DFT results

crystal	symmetry	system	experimental value	functional	remark	result
SnSSe	I41md	-	-	r2SCAN	-	volume 25 Å³ per atom
α-quartz SiO2	P3221	-	highest zone-centre phonon 1157 cm⁻¹ (1.5 K, infrared reflectivity fit)	PBEsol	without LO-TO splitting	highest zone-center phonon 1140 cm⁻¹
gallium aluminum nitride Ga2AlN3	P3m1	+3% uniaxial strain along [0001]	-	PBEsol	-	volume 11 Å³ per atom
Cs3NbSeTe3	R3m	-	-	PBEsol	-	lowest optical phonon at the zone centre (negative if imaginary) 28.84 cm⁻¹; mean electronic relative permittivity 4.776; long-wavelength refractive index (mean over directions) 2.186
ZrPt2S2Se4	P3m1	-	-	r2SCAN+D3(BJ)	-	lowest optical phonon at the zone centre (negative if imaginary) 25.35 cm⁻¹
NaIO3	P6_3	-	-	vdW-DF3-opt2	-	computed band gap 3.4 eV
intermetallic W2Co3Cu	R-3m	-	-	HSE06	doubtful: the cells may be in different spin or electronic states, so their differences needn't come from the stated change	density of states within about 0.2 eV of the Fermi level 0.371 states/eV per atom
Cu2ZnSiSe2Te2	Fmm2	-2% uniaxial strain along [001]	-	HISS	-	volume 24 Å³ per atom
barium silver bismuth selenide BaAgBiSe3	P2_1/m	-	-	HISS	-	computed band gap 1.8 eV
LaCoNiAs2	I-4m2	-3% uniaxial strain along [001]	-	r2SCAN	doubtful: it relaxed to a cell whose proportions differ from the given one's by over 8%; without LO-TO splitting	highest zone-center phonon 248 cm⁻¹
Mg2SiGeP3Bi	P1	-	-	PBEsol	-	longitudinal speed of sound in a polycrystal 4.752 km/s; transverse speed of sound in a polycrystal 2.463 km/s; elastic Debye temperature 286.0 K
scandium indium gallium nitride ScInGa2N4	R-3m	-2.4% biaxial strain in the (0001) plane	-	PBEsol	-	volume 10 Å³ per atom
palladium platinum silicide Pd3PtSi8	Pm-3m	-	-	SevenNet-0 (machine-learned potential)	without LO-TO splitting	highest zone-center phonon 236 cm⁻¹
niobium fluoride NbF4	I4/mmm	+1% uniaxial strain along [100]	-	r2SCAN+rVV10	-	volume 13 Å³ per atom
intermetallic Ti2AuNiAl2	P-6m2	-	-	PET-OMat-S (machine-learned potential)	without LO-TO splitting	highest zone-center phonon 341 cm⁻¹
potassium barium mercury antimonide KBaHgSb	F-43m	-	-	vdW-DF3-opt2	-	formation energy -0.7 eV per atom